First-principles data

| Crystal | Symmetry | Case | Theory | Remark | Result | lab value |
|---|---|---|---|---|---|---|
| alpha-quartz silica | P3121 | (0001) surface, 12.7 Å slab | GGA-PBE | doubtful: it includes the strain energy of another functional's geometry | γ_surf 2.29 J/m² | SiO2 (quartz, P3121): mean surface energy = 0.78 J/m² (powder) |
| iron | Fm-3m | - | DFT-LDA | doubtful | V/N 9.6 Å³ per atom | volume = 11.58 Å³/atom (diffraction) |
| PtNiGe | I-4m2 | (100) surface, 9.7 Å slab | MACE-MPA-0 (machine-learned potential) | doubtful | γ_surf 1.17 J/m² | - |
| ordered Zr0.5Ti0.5Si2 | Amm2 | (010) surface, 5.4 Å slab | GGA-PBEsol | - | avg. NN distance r_NN 2.507 Å; slab thickness between the outermost nuclei 3.878 Å; shortest interatomic distance 2.383 Å | - |
| AlSb | F-43m | (110) surface, 13.1 Å film | GGA-PBE | - | calculated band-gap energy 0.66 eV | bulk AlSb (zincblende, F-43m): band gap = 1.62 eV |
| MnAu2 | I4/mmm | - | GGA-PBEsol | - | magnetic moment per atom 1.33 Bohr magnetons per atom | saturation moment per atom = 1.13 μB (tetragonal, in a saturating field, field-induced ferromagnetic state, fields up to 300 kOe, pulsed-field magnetization) |
| 1T-palladium ditelluride | - | Cl_Te, doped at 1 in 18, biaxially strained by +0.8% in the (0001) plane | GGA-PBEsol | - | energy of substitution 0.10 eV | - |
| wurtzite AlN | P63mc | neutral Al vacancy, under -1.5% of biaxial strain in the (0001) plane, 36-atom cell | HSE06@PBE | - | calculated largest E_g near the Fermi energy 3.167 eV; calculated E_gap (HOMO-LUMO) 0.895 eV; largest local spin magnetic moment μ_spin 0.221 μ_B | undoped AlN (2H, P63mc): band gap = 6.2 eV (direct) |